RbSF5 (Pnma): calculated and measured properties

Volume
- calculated, r2SCAN+rVV10: 15.6 Å³/atom
- calculated, r2SCAN meta-GGA: 16.43 Å³/atom
- expt.: 16.86 Å³/atom (diffraction)